Within G0W0 with spin-orbit coupling, BiIrS (P213) is found to have a calculated electronic band gap of 1.1 eV.
CuBr2 (C2/m) was studied in r²SCAN+rVV10, where its calculated electronic band gap equals 0.7 eV.
KSrN$_{4}$ (potassium strontium nitride) (C2/m, #12) was studied in r²SCAN+rVV10, where its calculated electronic band gap equals 0.0 eV.
Within r²SCAN+rVV10, stannite CZGS (I$\bar{4}$2m, #121) is found to have a calculated electronic band gap of 0.8 eV. As measured, it has a band gap of 2.25 eV (stannite, 300 K, direct).
Tl$_{3}$Ga$_{5}$Te$_{8}$ (thallium gallium telluride) (P422, #89) was studied in HSE06, where its calculated electronic band gap equals 0.9 eV.
Mg$_{3}$P$_{2}$ (trimagnesium diphosphide) (P4$_{2}$/nmc, #137) was studied in HSE06, where its calculated electronic band gap equals 2.1 eV. When Mg3P2 (Ia-3) is measured, the band gap is 1.6 eV (approximate value).
Ag$_{2}$GaBO$_{4}$ (I$\bar{4}$, #82) was studied in TASK, where its calculated electronic band gap equals 1.6 eV.
Tl2Te3O7 (P-1) was studied in DD-r²SCANH with spin-orbit coupling, where its calculated electronic band gap equals 4.3 eV.
Within HSE06, Sr$_{2}$Ge$_{3}$O$_{8}$ (P6$_{3}$mc, #186) is found to have a calculated electronic band gap of 4.0 eV.
Within HSE06, Er$_{3}$GaS$_{6}$ (erbium gallium sulfide) (Cmc2$_{1}$, #36) (remark: 4f levels left out) is found to have a calculated electronic band gap of 3.1 eV. In experiments on it, the band gap is 3.08 eV (powder, optical absorption edge).
Cd$_{3}$Te$_{2}$S (Cmc2$_{1}$, #36) was studied in HSE06, where its calculated electronic band gap equals 1.8 eV.
Mn4H7 (P21/m) was studied in HSE06, where its calculated electronic band gap equals 2.2 eV.
Li$_{3}$VS$_{4}$ (lithium vanadium sulfide) (I$\bar{4}$2m, #121) was studied in r2SCAN, where its calculated electronic band gap equals 1.9 eV.
LiSr$_{3}$Ti$_{5}$Ta$_{3}$O$_{21}$ (Cmc2$_{1}$, #36) was studied in r2SCAN, where its calculated electronic band gap equals 2.9 eV.
Within HSE06, RbAlP (P63/mmc) is found to have a calculated electronic band gap of 0.0 eV.
Within GW (G0W0 from r²SCAN), Ca2VN3 (C2/c) is found to have a calculated electronic band gap of 2.9 eV.